Computed values

| compound | space group | experiment | method | remark | result |
|---|---|---|---|---|---|
| NbFeB | P-62m | volume 11.22 Å³/atom (diffraction) | r2SCAN meta-GGA | - | cell volume per atom 11 Å3/atom |
| NdAu2In4 | Pnma | - | r2SCAN meta-GGA | - | 5p orbital population per In atom (occupied states) 2.1; occupied In 5p band center relative to the Fermi level -3.42 eV |
| Mn2IrAl | F-43m | - | r2SCAN meta-GGA | - | heat of formation -0.5 eV per atom |
| LiFe(SeO4)2 | C2/m | - | r2SCAN+U | - | cell volume per atom 12 Å3/atom |
| Li4RhGeO6 | C2 | - | r2SCAN meta-GGA | - | heat of formation -1.9 eV per atom |
| Ir3Cu2 | R-3m | - | r2SCAN meta-GGA | - | minimum Ir–Cu interatomic distance 2.62 Å |
| Ba2ScAlS5 | Cmc21 | - | r2SCAN+rVV10 | - | formation energy relative to the convex hull 21 meV/atom; cohesive energy per atom 5.22 eV per atom; ρ 3.77 g/cm³ |
| Sc5Rh4Al | P4/mmm | - | r2SCAN meta-GGA | - | bulk modulus B 129 GPa |
| TmPdZn | Pnma | - | r2SCAN meta-GGA | - | density of states at the Fermi level 0.41 per eV per atom |
| YCo6Sn6 | Immm | - | r2SCAN meta-GGA | - | total DOS at the Fermi energy calculated with SOC 0.51 per eV per atom |
| InIrO4 | P2/c | - | r2SCAN meta-GGA | - | volume scaling exponent of the magnetic moment 0.38; K 183 GPa |
| Y4Zn | C2/m | - | r2SCAN meta-GGA | - | C11 77.5 GPa; C12 29.5 GPa; C13 17.9 GPa; C22 95.5 GPa; C23 28.3 GPa; C33 83.5 GPa |
| CaCu3Mn2Ru2O12 | C2/m | - | r2SCAN+U | - | heat of formation -1.5 eV per atom |
| Sr3Ga4Ge2 | C2/m | - | r2SCAN meta-GGA | - | average volume of strontium atoms by Bader partitioning 20.5 Å³; average volume of gallium atoms by Bader partitioning 25.6 Å³; average volume of germanium atoms by Bader partitioning 30.7 Å³ |
| MgAlC | R-3m | - | r2SCAN+rVV10 | metallic, and in good metals electrons carry most of the heat | Pugh ratio (K/G) 2.16; vl 7.99 km s⁻¹; shear-wave speed cs 4.28 km s⁻¹; mean sound velocity vm 4.78 km s⁻¹; θ_Debye 595 K; minimum lattice contribution to the thermal conductivity 1.6 W m-1 K-1 |
| Rb3InO3 | C2/m | - | r2SCAN meta-GGA | - | energy separation between the two highest valence bands 0.00 eV |